Q: What does DFT (r2SCAN) give for Ba2RuSnO6 (P4/mmm, #123) (remark: doubtful)?
A: The cell volume per atom is 13.5 Å³ per atom.

Task: estimate the SevenNet-l3i5 (machine-learned potential) result for Sr2SbVO6 (Pm, #6) (+2% uniaxial strain along [100]).
Answer: cell volume per atom 16.3 Å³ per atom

Q: What does DFT (PBEsol) give for LuYIn4Ga2 (Pmm2, #25) (+2% biaxial strain in the (001) plane)?
A: The cell volume per atom is 22.2 Å³ per atom.

Q: What does DFT (r2SCAN) give for ScAl3N4 (Cm, #8)?
A: The cell volume per atom is 11.3 Å³ per atom.

Task: estimate the PET-OMAD-S (machine-learned potential) result for HfZr2TaSi4 (Pmmm).
Answer: cell volume per atom 16.9 Å³ per atom

Q: What does RPBE+U give for NiCO3 (R-3c, #167) (remark: not the ground state)?
A: The cell volume per atom is 9.7 Å³ per atom.
In the lab, it shows a volume of 8.98 Å³/atom (diffraction).

Q: What does PBE+D3(BJ) give for MgAl2SiO6 (P-3m1, #164) (-1.5% biaxial strain in the (0001) plane)?
A: The cell volume per atom is 10.0 Å³ per atom.

Task: estimate the PBE+D3(BJ) result for WHfS2Se2 (P-6m2, #187).
Answer: cell volume per atom 20.5 Å³ per atom